{"formula": "ScF3", "sg": "Pm-3m", "xc": "r2SCAN meta-GGA", "volume [Å³/atom]": 16.4, "measured": "volume = 16.15 Å³/atom (300 K, diffraction)"}
{"formula": "Ag1 Sc1 Se2", "sg": "P2_12_12_1, #19", "xc": "r2SCAN meta-GGA", "hole mass (harmonic mean over directions) [m_e]": 0.608}